Calculated properties

r2SCAN predicts that CeSn3 [Pm-3m] has an atomic volume of 26.6 Å³/atom. Experimentally, it has a volume of 26.14 Å³/atom (diffraction). r2SCAN predicts that the (102) surface plane of SrVO2(PO4) [P2_1/c] has a surface energy γ of 0.53 J m⁻².